First-principles data

formula & space group & case & measured & method & remark & result \\
\hline
CdZnSb2 & P212121 & - & - & HSE06 & - & calculated least direct gap 0.74 eV \\
LiGaGe2N4 & Pc & - & - & HSE06 & - & formation energy -0.43 eV per atom \\
(010) LaRhPdSn2 surface & P2_1/m & - & - & r²SCAN & - & work function 3.98 eV \\
Ni2Zr3S6 & P31m & - & - & r²SCAN+rVV10 & - & bulk modulus 95 GPa \\
ilmenite-type CuVO3 & R-3 & - & - & r²SCAN+U & - & volume 10.1 Å³ per atom \\
BiSbSe4 & Cm & - & - & HSE06 & - & calculated least direct gap 1.26 eV \\
TlBiTiSnO6 & F-43m & - & - & r²SCAN & - & magnetic moment 0.00 μB per atom \\
CsRb5BaSi8O20 & Pm & - & - & r²SCAN & - & lattice thermal conductivity along a at 300 K by the Boltzmann equation in r2SCAN 1.16 W/(m K); lattice thermal conductivity along b at 300 K by the Boltzmann equation in r2SCAN 0.56 W/(m K); lattice thermal conductivity along c at 300 K by the Boltzmann equation in r2SCAN 0.49 W/(m K); free path beyond which half of the heat is carried at 300 K by the Boltzmann equation in r2SCAN 1.5 nm; mean lattice thermal conductivity with one isotope of each element at 300 K by the Boltzmann equation in r2SCAN 0.73 W/(m K); share of the heat-carrying phonons' scattering that is by four-phonon collisions at 300 K by the Boltzmann equation in r2SCAN 17.0 % \\
LiCuAsP3 & P2_1 & - & - & HSE06 & - & calculated least direct gap 1.54 eV \\
(102) AgZn2AlTe4 surface & I-42m & - & - & r²SCAN+rVV10 & - & ionization energy 5.44 eV \\
BONH2 & P2_1/c & - & - & HSE06+D3 & - & calculated band gap 6.05 eV \\
In5As3P2 & R3m & - & - & r²SCAN+rVV10 & - & magnetic moment 0.00 μB per atom \\
Sr5Pd4S & P-4m2 & - & - & r²SCAN & - & density 5.38 g/cm³; energy above competing phases 40 meV/atom; cohesive energy 3.77 eV/atom; states at Fermi level 0.26 per eV per atom \\
Sn5PoTe4 & R3m & - & - & r²SCAN+rVV10 & - & density 6.74 g/cm³; energy above competing phases 0 meV/atom; cohesive energy 3.23 eV/atom \\
Ca2Ti3O8 & C2/m & - & - & PBE0 & without LO-TO splitting & highest zone-center phonon 711 cm⁻¹ \\
SrB4S7 & Pmn2_1 & temperature: 300 & - & Boltzmann equation in the hybrid HSE06 & - & mean lattice thermal conductivity in HSE06 at 300 K 4.4 W/(m K); lattice thermal conductivity in its worst direction at 300 K by the Boltzmann equation in HSE06 2.84 W/(m K); ratio of the best direction's lattice thermal conductivity to the worst's at 300 K by the Boltzmann equation in HSE06 1.97; mean width of the phonons, as a share of their frequency, at 300 K by the Boltzmann equation in HSE06 1.13 %; share of the lattice thermal conductivity that is tunnelling between modes at 300 K by the Boltzmann equation in HSE06 6.04 % \\
2H-NbSe2 & - & - & volume = 21.44 Å³/atom (diffraction) & r²SCAN+rVV10 & - & volume 22.3 Å³ per atom \\
TlErSe2 & R-3m & - & - & r²SCAN+rVV10 & - & volume 27.9 Å³ per atom \\
Ca2YN2 & R-3m & - & - & r²SCAN+rVV10, for the best-conducting or the mean polarisation & - & photon energy at which transitions between bands give an ε2 of 1 for the best-conducting or the mean polarisation 1.88 eV; energy of the lowest plasmon for the best-conducting or the mean polarisation 1.17 eV \\
ScMg3B8 & P6/mmm & - & - & a learned potential, quasi-harmonic to first order, on a structure that the potential relaxed and DFT didn't & - & thermal expansion along c at 300 K by a learned potential 11.7 10⁻⁶/K \\
LuBiCl6 & R-3 & - & - & HSE06 & - & calculated least direct gap 4.76 eV; calculated band gap with spin-orbit coupling 3.53 eV \\
CdAlBiTe & R3m & - & - & HSE06 & - & calculated least direct gap 0.65 eV \\
LuHf2Be2Ge2 & Immm & - & - & r²SCAN & - & density 9.93 g/cm³; energy above competing phases 41 meV/atom; cohesive energy 5.26 eV/atom; states at Fermi level 0.44 per eV per atom \\
CoNi4Zn2Si8 & I-4m2 & - & - & phonons alone in r²SCAN, at 300 K & - & mean free path of electrons at 300 K in r2SCAN 11.0 nm \\